Calculated properties

Task: estimate the vdW-DF-cx result for BGaNSb (P-6m2).
Answer: volume 18 Å³/atom

Task: estimate the r2SCAN result for ordered Hg0.5Zn0.5S (P6_3mc).
Answer: volume 23 Å³/atom

Task: estimate the GFN1-xTB (tight binding) result for GeSi3C3Sn (P3m1).
Answer: volume 14 Å³/atom

Q: What does PBE+U give for AgF11NiZr2 (C2/m)?
A: The volume is 15 Å³/atom.

Task: estimate the PBE result for Heusler Ag2InLi (+2% uniaxial strain parallel to [111]).
Answer: volume 19 Å³/atom
Measurements on unstrained Ag2InLi (Fm-3m) find a volume of 17.72 Å³/atom (diffraction).

Q: What does LDA give for Al8RbY (C2/m)?
A: The volume is 21 Å³/atom.

Q: What does PBEsol give for CdS3Zn2 (P3m1) (+1.6% isotropic strain within the (0001) plane)?
A: The volume is 21 Å³/atom.

Q: What does MACE-MPA-0 (machine-learned potential) give for ordered Mo5Ge1.5Si1.5 (Fmm2) (-1.6% uniaxial strain parallel to [100])?
A: The volume is 14 Å³/atom.